Calculated properties

PBE gives Al<sub>2</sub>LaO<sub>6</sub>Sc (space group R32, no. 155) a CBM effective mass of 2.08 m₀. PET-MAD-S 1.6 (machine-learned potential) predicts that S<sub>2</sub>SeZn<sub>3</sub> (space group P3m1, no. 156) (-4.5% isotropic strain within the (0001) plane) has an average volume per atom of 19.3 Å^3/atom. PBEsol+U predicts that FeKSe<sub>2</sub> (space group C2/c, no. 15) has a maximum local spin moment of 3.608 μB. Experiment gives it an ordered moment of 3 μB (powder, for Fe, neutron diffraction). r2SCAN gives F<sub>5</sub>Mn<sub>2</sub>Rb (space group Imma, no. 74) a maximum local spin moment of 4.600 μB. PBEsol predicts that ordered Mg<sub>0.8</sub>Cd<sub>0.2</sub>O (space group Immm, no. 71) (P = 4 GPa) (remark: without LO-TO splitting) has a highest-frequency Γ mode without LO–TO splitting of 624 cm^-1. LDA gives diamond-structure Pb (space group Fd-3m) an average DOS within approximately ±0.2 eV of the Fermi level of 0.202 states/eV per atom, an avg. Fermi velocity v<sub>F</sub> of 9.342 10⁵ m/s, a Voigt–Reuss–Hill shear modulus of 12.95 GPa, a Hill-averaged Young's modulus of 34.63 GPa, a single-crystal elastic constant C11 of 47.12 GPa and a single-crystal elastic constant C12 of 29.47 GPa. Measurements on Pb (Fm-3m) find a shear modulus of 5.4 GPa and a Young's modulus of 16 GPa (thin rod). EAM (force field) predicts that CuPb<sub>3</sub>Zr<sub>5</sub> (space group P6<sub>3</sub>/mcm, no. 193) (P = 2 GPa) (remark: doubtful: it relaxed to a cell whose proportions differ from the given one's by over 8%) has a lowest zone-center optical phonon frequency (negative if imaginary) of -51.20 cm^-1. PBE gives GeO<sub>8</sub>SiZr<sub>2</sub> (space group I-4, no. 82) (+2.4% [110] uniaxial strain) a computed lowest direct bandgap of 3.972 eV. PBEsol predicts that Ta2WRu (space group P4/mmm) (-3% uniaxial strain along [110]) (remark: without LO-TO splitting) has a highest-frequency Γ mode without LO–TO splitting of 206 cm^-1. r2SCAN+D3(BJ) predicts that ordered Hf<sub>0.75</sub>Zr<sub>0.25</sub>Se<sub>2</sub> (space group C2/m, no. 12) (+2% isotropic strain within the (100) plane) has an average volume per atom of 26.0 Å^3/atom. MACE-MPA-0 (machine-learned potential) gives O<sub>6</sub>Pb<sub>2</sub>TiZr (space group Fm-3m, no. 225) an average volume per atom of 13.6 Å^3/atom. SevenNet-l3i5 (machine-learned potential) gives BF<sub>4</sub>InSe (space group F-43m, no. 216) an average volume per atom of 15.1 Å^3/atom. MACE-MPA-0 (machine-learned potential) predicts that BaMgSe<sub>2</sub> (space group R-3m, no. 166) has a bulk modulus of 48 GPa. PBEsol gives Cu<sub>2</sub>GaO<sub>4</sub>Sc (space group P-3m1, no. 164) (+0.8% [0001] uniaxial strain) a strain energy per atom of 0.815 meV/atom and a σ (uniaxial, tension positive) of 2.875 GPa. PBEsol gives Al<sub>2</sub>BaO<sub>6</sub>Sn (space group P4/mmm, no. 123) (P = 1.5 GPa) (remark: doubtful) an average DOS within approximately ±0.2 eV of the Fermi level of 0.173 states/eV per atom. LDA gives CGeSi<sub>2</sub> (space group P3m1, no. 156) ((0001)-plane biaxial strain: +1%, cell clamped out of plane) an average DOS within approximately ±0.4 eV of the Fermi level of 0.226 states/eV per atom.